Task: estimate the r²SCAN result for orthorhombic ZrNiSi3 (No. 65) (at 3 GPa).
Answer: volume 14.7 Å³/atom

Q: What does GGA-PBEsol give for B1 InN?
A: The volume is 12.6 Å³/atom.
Experiment gives InN (P63mc) a volume of 15.39 Å³/atom (diffraction).

Q: What does PET-OMat-S (machine-learned potential) give for orthorhombic Mg2Cd2ZnS5 (No. 44)?
A: The shear modulus (Hill average) is 20.83 GPa, the Young's modulus (Hill average) is 55.66 GPa, the Poisson's ratio (Hill average) is 0.336, the longitudinal speed of sound in a polycrystal is 4.903 km/s, the transverse speed of sound in a polycrystal is 2.439 km/s and the elastic Debye temperature is 283.8 K.

Q: What does r²SCAN give for post-perovskite Fe2O3 (-1.2% biaxial strain in the (010) plane)?
A: The density of states within about 0.2 eV of the Fermi level is 0.254 states/eV per atom, the spin polarisation near the Fermi level is 50.19 %, the largest spin moment on one atom is 4.102 μB, the energy relative to the unstrained cell is 3.312 meV/atom and the mean in-plane stress, positive in tension is -4.123 GPa.
When unstrained Fe2O3 (hematite, R-3c) is measured, the ordered moment is 4.9 μB (for Fe, bulk).

Task: estimate the LDA (VWN) result for orthorhombic CrRuP (No. 62) (at 7.5 GPa).
Answer: largest spin moment on one atom 2.311 μB

Q: What does rVV10 give for triclinic C14H12F12I2N2 (No. 2) (at 6 GPa) (remark: doubtful)?
A: The mean electron effective mass is 4.56 m_e.

Task: estimate the HSE result for monoclinic Tl4SSe (No. 12) (-0.8% biaxial strain in the (010) plane).
Answer: density of states within about 0.2 eV of the Fermi level 0.042 states/eV per atom

Q: What does EAM (force field) give for cubic TiMo3 (No. 225) (+2% biaxial strain in the (111) plane)?
A: The volume is 16.5 Å³/atom.

Task: estimate the SevenNet-l3i5+D3(BJ) (machine-learned potential) result for tetragonal Mg2SnTe4 (No. 121) (remark: doubtful: it relaxed to a cell whose proportions differ from the given one's by over 8%; without LO-TO splitting).
Answer: highest zone-center phonon frequency 247 cm-1

Task: estimate the r²SCAN result for trigonal RbCrS2O8 (No. 147).
Answer: lattice constant a 4.796 Å, lattice constant c 8.327 Å, density 3.299 g/cm³ and mean distance to the nearest neighbour 1.635 Å
Measurements on it find a = 4.785, c = 8.368 Å (298 K, neutron powder diffraction).

Task: estimate the HISS result for monoclinic Pt5S (No. 12).
Answer: density of states within about 0.2 eV of the Fermi level 0.566 states/eV per atom

Task: estimate the r²SCAN result for orthorhombic YAg3Al2 (No. 65).
Answer: formation energy -0.34 eV/atom

Task: estimate the DD-r2SCANH result for monoclinic C2H9N4O4As (No. 9) (at 0.5 GPa).
Answer: theoretical smallest direct gap 8.576 eV

Q: What does HSE give for trigonal Cd2Hg4S3Se3 (No. 156)?
A: The volume is 27.6 Å³/atom.

Q: What does r²SCAN give for cubic ZrTa3 (No. 225) (on the lattice of TiTa3)?
A: The bulk modulus is 211 GPa.

Task: estimate the r²SCAN result for TiIrCuIn (F-43m) (on the lattice of ZrIrCuIn).
Answer: mean distance to the nearest neighbour 2.804 Å and mean distance from the Ti site to its 8 nearest neighbours 2.804 Å